First-principles data

1. Ga2AlAs3 (space group Imm2), (100) surface, 10.1 Å film: PET-OMat-S (machine-learned potential) specific surface energy 0.61 J m⁻²
2. CoPdNi(11-20) (space group P3m1), 6.5 Å thin film: GGA-PBEsol work function φ 4.63 eV
3. FeCoNiAl(110) (space group P4mm), 8.1 Å thin film: GGA-PBE DOS within ~0.2 eV of EF 0.565 states/eV per atom, spin polarization near the Fermi level -32.74 %, maximum atom-resolved spin moment 2.861 μ_B
4. wurtzite-derived zinc silicon nitride: GGA-PBEsol calculated band-gap energy 3.40 eV
5. wurtzite AlP (space group P63mc), (10-10) surface, 10.0 Å film: HSE calculated minimum direct band gap 2.723 eV [experiment: bulk AlP (zincblende, F-43m): smallest direct gap 3.62 eV (300 K, excitonic gap, photoluminescence)]
6. MgPb2SSe2 (space group P-3m1), neutral Pb-on-Mg antisite, 24-site supercell, all Δμ = 0 relative to the elemental phases: PET-OMAD-S (machine-learned potential) E_form 1.71 eV
7. Ta3Ge2Si4 (space group C222): PET-OMat-S (machine-learned potential) Voigt–Reuss–Hill shear modulus 117.0 GPa, isotropic Young's modulus in the Voigt–Reuss–Hill (VRH) scheme 285.5 GPa
8. HfNbN2 (space group P3m1), Ti substituting for Hf, 1 in 9: GGA-PBE DOS within ~0.4 eV of EF 0.360 states/eV per atom
9. Ta3Ge4Si2 (space group C2), (001) surface, 6.7 Å film: MS2 work function φ 4.35 eV
10. Cu2InAlO4 (space group P-1), Pb incorporated on the Al sublattice, 1/4 substitution: PET-OMat-S (machine-learned potential) ΔE_sub 5.14 eV
11. MoSBr (space group F-43m), neutral Br vacancy, 24-atom cell: GGA-PBE average outward displacement of the defect's nearest neighbors 0.047 Å, maximum host-atom displacement 0.089 Å
12. Mo3WS4Se4 (space group R3m), free-standing 2D crystal, 1L: r2SCAN+D3(BJ) (remark: doubtful) E_vac − E_CBM 3.74 eV
13. K2CdSe2O6 (space group R-3m): HSE06@PBE calculated largest energy gap near the Fermi level 5.366 eV, calculated HOMO-LUMO energy gap ΔEHL 5.366 eV [experiment: band gap 4.77 eV (powder, UV-vis diffuse reflectance)]
14. W2MoSi6 (space group C2/m), neutral Si vacancy (next to 5 Si and 5 W), 27-atom cell: r²SCAN DOS within ~0.4 eV of EF 0.333 states/eV per atom
15. Cu2TlSe2(100) (space group I4/mmm), 5.7 Å thin film: GGA-PBE work function φ 5.12 eV
16. ordered Si1.5Ge1.5N4 (space group C2): MACE-MPA-0 (machine-learned potential) cell volume per atom 10.7 A^3/atom